DFT (r2SCAN) gives Sc2GaN3 in #139 a computed smallest direct gap of 0.904 eV.
hybrid DFT (HSE06) predicts that ordered Sc0.75Al0.25N in #166 (under biaxial strain of -1% in the (0001) plane) has a computed smallest direct gap of 2.580 eV.
TASK predicts that Mo3S3SeTe2 in #8 has a computed smallest direct gap of 1.011 eV.
DD-RSH-CAM predicts that RbBrF2 in #194 (shear strain of +2.25% between the [0001] and [1-100] directions) has a computed smallest direct gap of 8.038 eV.
PBEsol+D3(BJ) predicts that Au2AlBSe4 in #82 has a computed smallest direct gap of 0.252 eV.
HLE16 gives GaAl2N3 in #164 a computed smallest direct gap of 4.419 eV. Measurements on GaAl2N3 (alloy, P63mc) find a band gap of 4.87 eV (film, optical transmittance and reflectance).
hybrid DFT (HSE06) predicts that Ba2SrZr3O9 in #156 has a computed smallest direct gap of 5.050 eV.
TASK gives ordered Si0.5Ge0.5 in #95 ([001] axis strained uniaxially by +1.2%) a computed smallest direct gap of 0.943 eV.